Calculated properties

| compound | space group | system | measured | theory | remark | result |
|---|---|---|---|---|---|---|
| monoclinic NiAs2 | C2/c | under uniaxial strain of +1% in the [001] direction | unstrained NiAs2 (rammelsbergite, Pnnm): density 7.1 g/cm³ (specific gravity) | DFT-PBEsol | - | lattice constant a 6.583 Å; lattice constant b 5.910 Å; lattice constant c 5.994 Å; density 6.735 g/cm³; mean distance to the nearest neighbour 2.289 Å; shortest distance from As to its first shell of neighbours 2.289 Å |
| trigonal ordered Cd0.5Hg0.5S | P3m1 | (0001) plane strained biaxially by +1.5% | - | DFT-PBEsol | - | lattice constant a 4.212 Å; lattice constant c 6.656 Å; density 6.123 g/cm³; mean distance to the nearest neighbour 2.549 Å; shortest distance from Hg to its first shell of neighbours 2.558 Å; longest distance from Hg to its first shell of neighbours 2.567 Å |
| 2H-LiNbS2 | - | 2 GPa | LiNbS2 (P63/mmc) at ambient pressure: a = 3.331, c = 12.9 Å | DFT-PBE | - | lattice constant a 3.350 Å; lattice constant c 12.77 Å; density 4.387 g/cm³; mean distance to the nearest neighbour 2.501 Å; shortest distance from Nb to its first shell of neighbours 2.494 Å; longest distance from Nb to its first shell of neighbours 2.494 Å |
| tetragonal CdSnO2 | P4/nmm | 2 GPa | - | rev-vdW-DF2 | - | lattice constant a 4.025 Å; lattice constant c 7.720 Å; density 6.988 g/cm³; mean distance to the nearest neighbour 2.235 Å; shortest distance from Sn to its first shell of neighbours 2.285 Å; longest distance from Sn to its first shell of neighbours 2.285 Å |
| MgCuPCl | Pmm2 | - | - | DFT-PBE | - | lattice constant a 3.496 Å; lattice constant b 4.266 Å; lattice constant c 6.120 Å; density 2.807 g/cm³; mean distance to the nearest neighbour 2.326 Å; shortest distance from P to its first shell of neighbours 2.207 Å |
| tetragonal K2EuNb2O7 | I4/mmm | - | - | PBE+U | - | lattice constant a 4.045 Å; lattice constant c 22.01 Å |
| monoclinic LiBiHf2O6 | C2/m | (001) plane strained biaxially by -1.6% | - | DFT-PBE | - | lattice constant a 10.49 Å; lattice constant b 5.618 Å; lattice constant c 5.528 Å; density 7.321 g/cm³; mean distance to the nearest neighbour 2.025 Å; shortest distance from Hf to its first shell of neighbours 1.890 Å |
| tetragonal TmCo4B4 | P42/nmc | - | a = 5.009, c = 6.98 Å (298 K) | DFT-PBE | - | lattice constant a 4.986 Å; lattice constant c 6.935 Å |
| rhombohedral ordered FeHf0.5Ti0.5O3 | R3 | - | - | DFT (LDA) | doubtful: the run may have ended in a false, metastable or unconverged electronic or spin state | lattice constant a 4.938 Å; lattice constant c 14.08 Å; density 7.274 g/cm³; mean distance to the nearest neighbour 1.943 Å; shortest distance from Hf to its first shell of neighbours 2.009 Å; longest distance from Hf to its first shell of neighbours 2.141 Å |
| Ge3Si3N8 | P-6 | +3% uniaxial strain along [0001] | - | DFT-PBEsol | - | lattice constant a 7.787 Å; lattice constant c 3.084 Å; density 4.247 g/cm³; mean distance to the nearest neighbour 1.772 Å; shortest distance from Ge to its first shell of neighbours 1.829 Å; longest distance from Ge to its first shell of neighbours 1.857 Å |
| Fe2CoPd2Ni3 | C2/m | -0.8% biaxial strain in the (010) plane | - | DFT-PBEsol | - | lattice constant a 8.789 Å; lattice constant b 5.166 Å; lattice constant c 5.031 Å; density 9.910 g/cm³; mean distance to the nearest neighbour 2.516 Å; shortest distance from Pd to its first shell of neighbours 2.516 Å |
| rhombohedral RbYS2 | R-3m | (11-20) plane strained biaxially by -1% | unstrained RbYS2 (R-3m): a = 4.044 Å (X-ray diffraction) | DFT-PBE | - | lattice constant a 4.055 Å; lattice constant c 22.80 Å; density 3.631 g/cm³; mean distance to the nearest neighbour 2.893 Å; shortest distance from S to its first shell of neighbours 2.758 Å; longest distance from S to its first shell of neighbours 2.776 Å |
| monoclinic In3GaAl2N6 | Cm | (100) plane strained biaxially by +2% | - | DFT-PBE | - | lattice constant a 12.22 Å; lattice constant b 3.414 Å; lattice constant c 8.189 Å; density 5.578 g/cm³; mean distance to the nearest neighbour 2.007 Å; shortest distance from Al to its first shell of neighbours 1.901 Å |
| PdP2 | C2/c | +1.5% biaxial strain in the (001) plane | unstrained PdP2 (monoclinic, C2/c): density 5.631 g/cm³ (single crystal, X-ray density, single-crystal X-ray diffraction) | DFT-PBEsol | - | lattice constant a 6.879 Å; lattice constant b 5.933 Å; lattice constant c 5.823 Å; density 5.599 g/cm³; mean distance to the nearest neighbour 2.259 Å; shortest distance from Pd to its first shell of neighbours 2.337 Å |
| hexagonal Eu3MnFeC6 | P63/m | - | - | PBE+U | - | lattice constant a 8.237 Å; lattice constant c 5.262 Å |
| NbW2ReS8 | Pmm2 | +1.6% uniaxial strain along [001] | - | rev-vdW-DF2 | - | lattice constant a 3.170 Å; lattice constant b 12.35 Å; lattice constant c 5.600 Å; density 6.840 g/cm³; mean distance to the nearest neighbour 2.416 Å; shortest distance from Re to its first shell of neighbours 2.403 Å |